Simulation summary

Task: estimate the LDA result for K2WCl6 (dipotassium hexachlorotungstate) (space group Fm-3m).
Answer: mean atomic volume 22.5 Å³ per atom

Experimentally, TiC (Fm-3m) has a volume of 10.13 Å³/atom (diffraction).
Task: estimate the PET-OMat-S (machine-learned potential) result for rock-salt titanium(IV) carbide.
Answer: mean atomic volume 10.2 Å³ per atom

When GaN (P63mc) is measured, the volume is 11.52 Å³/atom (diffraction).
Q: What does PBE give for zinc-blende gallium mononitride?
A: The mean atomic volume is 12.2 Å³ per atom.

Task: estimate the PET-OMAD-S (machine-learned potential) result for NbFeSb (space group F-43m).
Answer: mean atomic volume 17.0 Å³ per atom

When MgS (Fm-3m) is measured, the volume is 17.61 Å³/atom (diffraction).
Task: estimate the LDA result for wurtzite MgS (space group P63mc).
Answer: mean atomic volume 22.4 Å³ per atom

As measured, Mg2Sn (Fm-3m) has a volume of 25.73 Å³/atom (diffraction).
Q: What does PBE give for antifluorite Mg2Sn (space group Fm-3m)?
A: The mean atomic volume is 26.2 Å³ per atom.

In the lab, TiSb2 (I4/mcm) shows a volume of 21.42 Å³/atom (293 K, diffraction).
Task: estimate the SevenNet-l3i5 (machine-learned potential) result for TiSb2 (titanium diantimonide) (space group I4/mcm).
Answer: mean atomic volume 21.9 Å³ per atom

As measured, unstrained LaH2 (Fm-3m) has a volume of 15.00 Å³/atom (diffraction).
Task: estimate the PBE result for cubic lanthanum dihydride ((001) biaxial strain, ε = -1.5%).
Answer: mean atomic volume 14.9 Å³ per atom

When NaSbO3 (R-3) is measured, the volume is 12.92 Å³/atom (diffraction).
Task: estimate the PBEsol result for ilmenite sodium metaantimonate (space group R-3).
Answer: mean atomic volume 13.2 Å³ per atom

Q: What does r2SCAN give for SrNa (space group Pm-3m)?
A: The mean atomic volume is 46.8 Å³ per atom.

Q: What does rSCAN give for B2 CoAl (space group Pm-3m)?
A: The mean atomic volume is 11.2 Å³ per atom.

As measured, KYS2 (R-3m) has a volume of 25.54 Å³/atom (293 K, diffraction).
Q: What does PBEsol give for KYS2 (space group R-3m)?
A: The mean atomic volume is 25.0 Å³ per atom.

In experiments on unstrained AlAs (F-43m), the volume is 22.67 Å³/atom (diffraction).
Task: estimate the PBE+D3(BJ) result for zinc-blende AlAs (space group F-43m) (+0.5% uniaxial strain along [001]).
Answer: mean atomic volume 22.9 Å³ per atom

When ZnCu (Pm-3m) is measured, the volume is 12.77 Å³/atom (diffraction).
Task: estimate the PBEsol result for beta-brass (ZnCu) (space group Pm-3m).
Answer: mean atomic volume 12.3 Å³ per atom

Task: estimate the PBEsol result for GeSi3 (space group P3m1).
Answer: mean atomic volume 20.6 Å³ per atom

In experiments on Si (Fd-3m), the volume is 20.02 Å³/atom (298 K, diffraction).
Q: What does LDA give for Si (elemental silicon)?
A: The mean atomic volume is 19.6 Å³ per atom.

Q: What does r2SCAN give for GaAl2N3 (space group P3m1)?
A: The mean atomic volume is 10.7 Å³ per atom.

Measurements on AlSb (F-43m) at ambient pressure find a volume of 28.86 Å³/atom (diffraction).
Q: What does LDA give for AlSb (aluminium antimonide) (under 6 GPa pressure)?
A: The mean atomic volume is 26.1 Å³ per atom.

When Mg2Si (Fm-3m) is measured, the volume is 21.22 Å³/atom (diffraction).
Task: estimate the SevenNet-l3i5 (machine-learned potential) result for Mg2Si (dimagnesium silicide) (space group Fm-3m).
Answer: mean atomic volume 21.4 Å³ per atom

Experimentally, YAs (Fm-3m) has a volume of 24.21 Å³/atom (diffraction).
Task: estimate the PBE result for rock-salt yttrium monoarsenide (space group Fm-3m).
Answer: mean atomic volume 24.8 Å³ per atom

As measured, unstrained PbTe (Fm-3m) has a volume of 33.60 Å³/atom (diffraction).
Q: What does PET-OMat-S (machine-learned potential) give for B1 lead monotelluride ((001) biaxial strain, ε = +1.5%)?
A: The mean atomic volume is 36.4 Å³ per atom.

Measurements on BP (F-43m) find a volume of 11.68 Å³/atom (diffraction).
Q: What does PBEsol+D3(BJ) give for zinc-blende boron monophosphide?
A: The mean atomic volume is 11.3 Å³ per atom.

Task: estimate the PET-OMAD-S (machine-learned potential) result for B2 CaHg.
Answer: mean atomic volume 25.7 Å³ per atom

Q: What does LDA give for MgZnTe2 (space group P-4m2)?
A: The mean atomic volume is 29.7 Å³ per atom.

Task: estimate the PBEsol result for MgHgS2 (space group P-4m2) ((001) biaxial strain, ε = +1%).
Answer: mean atomic volume 24.0 Å³ per atom

Task: estimate the PBE result for ScGaN2 (space group R-3m) (+1% biaxial strain in the (0001) plane).
Answer: mean atomic volume 10.8 Å³ per atom

Q: What does PBE give for Na3LiCl4 (space group Pm-3m)?
A: The mean atomic volume is 21.9 Å³ per atom.

When Au2S (Pn-3m) is measured, the volume is 21.09 Å³/atom (diffraction).
Task: estimate the r2SCAN result for Au2S (space group Pn-3m).
Answer: mean atomic volume 24.5 Å³ per atom

In experiments on AlN (P63mc) at ambient pressure, the volume is 10.43 Å³/atom (diffraction).
Q: What does PBEsol give for wurtzite AlN (space group P63mc) (at 10 GPa)?
A: The mean atomic volume is 10.0 Å³ per atom.

Task: estimate the SevenNet-0 (machine-learned potential) result for Zn2SSe (space group P3m1) ((0001) biaxial strain, ε = +0.8%).
Answer: mean atomic volume 22.1 Å³ per atom

Task: estimate the r2SCAN result for TaWTiRu (space group F-43m).
Answer: mean atomic volume 15.5 Å³ per atom

Q: What does PET-OMAD-S (machine-learned potential) give for VW3 (space group Fm-3m)?
A: The mean atomic volume is 15.0 Å³ per atom.